DFT results

Formula, Space group, Case, Method, Remark, Top optical phonon [cm-1], lab value
B2 MgAg, -, -1.5% [110] uniaxial strain, PBE+SOC, without LO-TO splitting, 214, -
B1 TiC, -, pressurized to 12 GPa, PBEsol, without LO-TO splitting, 581, -
IrNi₃Ge₄, No. 11, -, MACE-MPA-0 (machine-learned potential), without LO-TO splitting, 261, -
Ge3S2Se, P-3m1, -, PET-OMAD-S (machine-learned potential), without LO-TO splitting, 240, -
rock-salt ZrN, -, "biaxially strained by +4.5% in the (110) plane, cell otherwise fixed", PBEsol, without LO-TO splitting, 436, -
Sr₂ZrPbO₆, No. 123, keeping the Ba₂ZrPbO₆ lattice, LDA, without LO-TO splitting, 761, -
VMnFe₄, No. 187, -, MACE-MPA-0 (machine-learned potential), without LO-TO splitting, 292, -
HfSiC₂, No. 186, "biaxially strained by +1.5% in the (10-10) plane, cell otherwise fixed", PBEsol, without LO-TO splitting, 809, -
TiTa, No. 65, -, PET-OMAD-S (machine-learned potential), without LO-TO splitting, 187, -
InGa3As4, Amm2, -, LDA, without LO-TO splitting, 262, -
InN, -, -, PBEsol, without LO-TO splitting, 561, "InN (F-43m): highest zone-centre phonon 457 cm⁻¹ (film, Raman scattering)"
CsBiZr2O6, P4/mmm, -, SevenNet-l3i5 (machine-learned potential), without LO-TO splitting, 729, -
KAlTi₂O₆, No. 38, -, MACE-MPA-0 (machine-learned potential), without LO-TO splitting, 857, -
CuInCr2Se6, R3, -, SevenNet-0 (machine-learned potential), doubtful: it relaxed to a cell whose proportions differ from the given one's by over 8%; without LO-TO splitting, 221, -
layered hexagonal AlN, No. 194, "biaxially strained by +1.5% in the (10-10) plane, cell otherwise fixed", PBE, without LO-TO splitting, 651, "AlN (F-43m): highest zone-centre phonon 646 cm⁻¹ (film, infrared spectroscopic ellipsometry)"
AlB₂N₃, No. 194, pressurized to 1.5 GPa, SevenNet-l3i5+D3(BJ) (machine-learned potential), without LO-TO splitting, 1383, -
Ge, P43212, -1.2% uniaxial strain along [110], PBE, without LO-TO splitting, 273, unstrained Ge (Fd-3m): highest zone-centre phonon 301 cm⁻¹ (Raman spectroscopy)
Sc5Nb, Pmm2, -, PET-OMAD-S (machine-learned potential), without LO-TO splitting, 228, -
CsO, No. 71, pressurized to 1 GPa, PET-MAD-S 1.6 (machine-learned potential), without LO-TO splitting, 841, CsO (Immm) at ambient pressure: highest zone-centre phonon 742 cm⁻¹ (by Raman scattering)
CdSnO₃, No. 161, -, SevenNet-0 (machine-learned potential), without LO-TO splitting, 645, -
CuAu-ordered Ga₂PAs, -, ε_biax = +0.5% in the (001) plane, PBE, without LO-TO splitting, 329, -
α-PbO2-type TiO₂, -, -, PBEsol, without LO-TO splitting, 805, "TiO2 (rutile, P42/mnm): highest zone-centre phonon 826 cm⁻¹ (single crystal, B2g mode)"
KLaHf₂O₆, No. 38, -, SevenNet-l3i5 (machine-learned potential), without LO-TO splitting, 741, -
hcp Cd, No. 194, -, PBE, without LO-TO splitting, 93, -
Y₅InN₆, No. 12, -, PET-OMat-S (machine-learned potential), without LO-TO splitting, 545, -
ThGd, No. 221, -, SevenNet-0 (machine-learned potential), not the ground state; without LO-TO splitting, 52, -
Co2Ni3CuAl6, Cm, -, PET-OMat-S (machine-learned potential), without LO-TO splitting, 361, -
ZrWS₄, No. 7, -, PET-MAD-S 1.6 (machine-learned potential), without LO-TO splitting, 440, -
Ga3AlAs4, Cm, +0.5% biaxial strain in the (001) plane, GFN1-xTB (tight binding), without LO-TO splitting, 319, -
GaAlP2, P-4m2, +1% biaxial strain in the (001) plane, PBE, without LO-TO splitting, 419, -
rhombohedral Sb, R-3m, +3.6% biaxial strain in the (0001) plane, PBE, without LO-TO splitting, 130, "unstrained Sb (rhombohedral beta-phase (grey arsenic type), R-3m): highest zone-centre phonon 149.2 cm⁻¹ (Raman spectroscopy)"
PdO2, I41/amd, -, MACE-MPA-0 (machine-learned potential), without LO-TO splitting, 498, -